Cd3SeTe4Zn2 (space group Imm2, orthorhombic) by MS0 => theoretical bandgap 0.9 eV
γ-tin(IV) nitride by DFT-r2SCAN => empirically predicted hardness HV 16.21 GPa, longitudinal acoustic velocity (polycrystalline average) 6.682 km s⁻¹, polycrystalline transverse sound velocity 3.809 km s⁻¹, Debye temperature from elastic constants 533.1 K [measured: Vickers hardness 11 GPa (γ, spinel)]
Al2Ga3InN6 (space group P31m, trigonal), neutral In-on-Ga antisite defect, 36-site supercell by DFT-HSE06 => average outward breathing displacement of the defect's nearest neighbours 0.147 Å, max. displacement of host atoms 0.151 Å
Hf2Se6Ti (space group P-31m, trigonal), two-dimensional structure, 2L by optB86b-vdW => valence band maximum below the vacuum level 5.5 eV
AlInSe2 (space group C2/c, monoclinic), (001) facet, slab thickness = 12.3 Å by DFT (LDA) (remark: doubtful: it includes the strain energy of another functional's geometry) => surface energy γ 0.5 J/m^2
Ni2Pd13 (space group P-1, triclinic) by MEAM (force field) => compression modulus 193 GPa
CuRh5 (space group C2/m, monoclinic), (010) facet, slab thickness = 3.8 Å by HISS => density of states N(E) averaged over approximately EF ± 0.2 eV 0.821 states/eV per atom
AgSe2Y (space group P-3m1, trigonal), (11-20) facet, slab thickness = 4.0 Å by DFT-HSE06 => theoretical bandgap 2.4 eV
BInIr3 (space group R-3m, rhombohedral), Tl on the In site, 1 out of 7 by DFT-PBEsol => ΔE_sub 1.3 eV
zinc diphosphide (space group Pna2_1, orthorhombic), (100) facet, slab thickness = 13.8 Å by WC => EA 3.5 eV
NbRu2RhAl2 (space group P4mm), (110) surface, 6.5 Å film by GAM => density of states N(E) averaged over approximately EF ± 0.2 eV 0.738 states/eV per atom
CuNbO3 (space group P-1), (010) surface, 4.5 Å film by DFT-HSE06 => theoretical direct band gap 2.358 eV [measured: bulk CuNbO3 (C2/m): smallest direct gap 2.09 eV (powder, diffuse reflectance)]
In2Sc3Te6 (space group C2/m, monoclinic) by DFT-PBEsol => compression modulus 34 GPa
AuNb (space group Cmme, orthorhombic), (100) facet, slab thickness = 5.4 Å by DFT-PBEsol => work function φ 4.3 eV
BaGe6MgN6O6Pb (space group R3, rhombohedral) by DFT-HSE06 => volumetric mass density 4.816 g/cm3, average nearest-neighbor distance ⟨dNN⟩ 1.837 Å, unit-cell parameter a 8.390 Å, lattice constant c 16.71 Å, mean separation ⟨d⟩ between barium and its 6 closest neighbors 2.849 Å, mean separation ⟨d⟩ between lead and its 6 closest neighbors 2.735 Å
Cr2O6ScV (space group R3, rhombohedral), neutral Sc-on-Cr antisite defect (site 2 of 2), 40 atoms per supercell, pure elements as reference by DFT-PBEsol => defect formation energy -3.7 eV
AgCCa2Ir (space group P4/mmm, tetragonal) by DFT-r2SCAN => unit-cell parameter a 5.140 Å, lattice constant c 3.822 Å
Co3Ta (space group P6_3/mmc, hexagonal), Rh on the Co site, 1 out of 18 by DFT (LDA) => density of states N(E) averaged over approximately EF ± 0.4 eV 1.162 states/eV per atom
Br6MnRbV (space group P312, trigonal), neutral H interstitial defect, 27 atoms per supercell, pure elements as reference by DFT-r2SCAN (remark: doubtful: the reference from which the result counts may be unsound) => defect formation energy 0.4 eV
Al4As7Ga4P (space group R3, rhombohedral), In on the Al site (site 2 of 2), 1 out of 8 by r2SCAN-L (remark: doubtful: it includes the strain energy of another functional's geometry) => ΔE_sub 0.5 eV
VTaNbC3 (space group I4mm), (110) surface, 4.4 Å film by MACE-MPA-0 (machine-learned potential) => surface energy γ 1.8 J/m^2
K5P2Rb (space group P3m1, trigonal), (11-20) facet, slab thickness = 14.1 Å by HISS => valence band maximum below the vacuum level 2.3 eV
Au3Co3Cu2Sc8 (space group I4/mmm, tetragonal) by DFT-PBEsol => density of states N(E) averaged over approximately EF ± 0.4 eV 0.737 states/eV per atom, formation energy referenced to the P4/mmm phases of Sc4Au3Cu and Sc4Co3Cu 48.52 meV per atom
Al3Cu2IrY3 (space group P-62m, hexagonal) by DFT-HSE06 => theoretical bandgap 0.0 eV